According to HSE06, the gallium indium nitride Ga3InN4 (R3m, #160) has a computed smallest direct gap of 1.718 eV. Experiment gives Ga3InN4 (alloy, P63mc) a band gap of 2.55 eV (film, 105 nm, 295 K, optical transmission).